Crystal  Symmetry  System  Theory  Remark  Result  experiment
CoNiGeSi  Pm  -  MACE-MPA-0 (machine-learned potential)  -  heat of formation -0.41 eV per atom  -
B2O3-I  -  +3% uniaxial strain along [0001], other dimensions held  DFT-PBEsol  doubtful  hole conductivity effective mass (directional harmonic mean) 3.522 m_0  -
Hf2Ir2Co2ZnIn  P-4m2  -  DFT-r2SCAN  -  a-axis length 4.439 Å; unit-cell parameter c 6.277 Å; theoretical density 13.95 g/cm3; mean nearest-neighbour (NN) spacing 2.702 Å  -
SeOCl2  P21/m  at 1.5 GPa  r²SCAN+D3(BJ)  -  distance from Se to its farthest first-shell neighbor 1.610 Å; ΔV/V -9.882 %  -
SnF4  C2/c  at 3 GPa  HSE06+D3  -  computed E_g (direct) 5.568 eV  -
Ag6Cu2Zn  Fmmm  -  DFT-PBEsol  -  density of states within about 0.2 eV of the Fermi energy 0.285 states/eV per atom  -
CaFeNiSi2  I-4m2  -2% biaxial strain in the (001) plane  rSCAN  -  density of states within about 0.2 eV of the Fermi energy 0.374 states/eV per atom  -
VGe2  I4/mmm  -  DFT-HSE06  -  Debye temperature from elastic constants 536.8 K  -
VMnAl2  P4/mmm  -1.5% biaxial strain in the (001) plane  HISS  -  magnetic moment 0.98 Bohr magnetons per atom  -
Ag2HgSnS2Se2  P1  P1 order with 67% unlike pairs  DFT-r2SCAN  -  volume per atom 26.4 Å³ per atom  -
SrPtPb  P-6m2  -  DFT-PBEsol  -  heat of formation -0.57 eV per atom  -
LuScSi  I4/mmm  -3% biaxial strain in the (001) plane  DFT-r2SCAN  -  out-of-plane strain ε_⊥ for the (001) orientation 1.235 %  -
YAu5Al2  I4/mmm  -  PET-OMat-S (machine-learned potential)  -  lowest optical phonon frequency at Γ (imaginary shown as negative) 29.68 cm-1  -
NaTlHg2Sb2  P-3m1  -  DFT-PBEsol  -  C44 14.20 GPa; Hill-averaged Poisson ratio 0.301; longitudinal sound velocity v_l (polycrystalline) 2.222 km s⁻¹; transverse sound velocity v_t of the polycrystalline aggregate 1.186 km s⁻¹; Debye temperature from elastic constants 129.9 K  -
Hf3Zr3PdSb2  P-62m  -  mBEEF  -  volume per atom 21.0 Å³ per atom  -
TaSiGe  P3112  -2.4% uniaxial strain along [0001], other dimensions held  r²SCAN+SOC  -  density of states within about 0.2 eV of the Fermi energy 0.306 states/eV per atom; strain energy per atom 13.38 meV/atom; uniaxial stress σ (positive in tension) -12.33 GPa  -
BaSrZnLaTe4  P2/m  -  MS0  doubtful: it includes the strain energy of another functional's geometry  heat of formation -1.31 eV per atom  -
Ta3WAl12  Immm  +3% biaxial strain in the (001) plane, other dimensions held  DFT-r2SCAN  -  density of states within about 0.4 eV of the Fermi energy 0.276 states/eV per atom; strain energy per atom 30.79 meV/atom; average in-plane stress (tensile positive) 9.926 GPa  -
AgCuBrI  P3m1  -  WC  -  lowest optical phonon frequency at Γ (imaginary shown as negative) 20.81 cm-1  -
Cs2CuF4  I4/mmm  -  DFT-HSE06  -  highest spin magnetic moment among all atomic sites 0.838 μ_B  -
C30H12O4  P-1  -  DFT (LDA)  -  hole conductivity effective mass (directional harmonic mean) 2.488 m_0  -
Hg3S2Se  P-4m2  -  Stillinger-Weber (force field)  -  C44 26.75 GPa; Hill-averaged Poisson ratio 0.341; longitudinal sound velocity v_l (polycrystalline) 3.406 km s⁻¹; transverse sound velocity v_t of the polycrystalline aggregate 1.673 km s⁻¹; Debye temperature from elastic constants 188.6 K  -
V2W2Mo3  C2/m  -1.5% biaxial strain in the (001) plane  DFT-PBEsol  doubtful: the average over energy may be far from the value at the Fermi level itself, and can even change the other way  density of states within about 0.2 eV of the Fermi energy 0.504 states/eV per atom  -
GeO  I4/m  -  r²SCAN+rVV10  -  theoretical density 4.386 g/cm3; mean nearest-neighbour (NN) spacing 1.935 Å; a-axis length 9.564 Å; unit-cell parameter c 2.935 Å; avg. NN distance at the Ge site (3 neighbors) 1.940 Å  -
AgIn2Cl7  R-3m  -  CAM-B3LYP  -  computed energy gap 4.11 eV  -
C26H16O2  P21/c  at 1.5 GPa  HSE06+D3  -  computed E_g (direct) 2.482 eV  -
hexagonal ZnTe  P63mc  -3% biaxial strain in the (11-20) plane  DFT-HSE06  -  computed E_g (direct) 2.124 eV; hole conductivity effective mass (directional harmonic mean) 0.334 m_0; strain energy per atom 15.29 meV/atom; average in-plane stress (tensile positive) -2.733 GPa  ZnTe (P63mc): band gap 2.3 eV (nanostructure, micro-photoluminescence of single nanowires at room temperature); unstrained ZnTe (zincblende, F-43m): hole mass 0.65 m_e (300 K)
Sc4InY2P7  R-3m  at 4.5 GPa  DFT-r2SCAN  -  a-axis length 3.807 Å; unit-cell parameter c 65.12 Å; theoretical density 4.201 g/cm3; mean nearest-neighbour (NN) spacing 2.674 Å; avg. NN distance at the P site (6 neighbors) 2.691 Å  -
InBPSb  P3m1  -3.6% uniaxial strain along [1-100]  MACE-MPA-0 (machine-learned potential)  -  volume per atom 22.0 Å³ per atom  -
Co2NbGe2  P4/mbm  -  SevenNet-l3i5 (machine-learned potential)  -  C44 32.82 GPa; Hill-averaged Poisson ratio 0.361; longitudinal sound velocity v_l (polycrystalline) 5.434 km s⁻¹; transverse sound velocity v_t of the polycrystalline aggregate 2.533 km s⁻¹; Debye temperature from elastic constants 358.3 K  -
Nb2Cu  P63/mmc  at 10 GPa  DFT-r2SCAN  -  a-axis length 4.429 Å; unit-cell parameter c 5.358 Å; theoretical density 9.099 g/cm3; mean nearest-neighbour (NN) spacing 2.598 Å; min. Cu–1NN distance 2.557 Å; distance from Cu to its farthest first-shell neighbor 2.887 Å  -
Mo2RhAl  P4/mmm  -  DFT-r2SCAN  -  volume per atom 14.8 Å³ per atom  -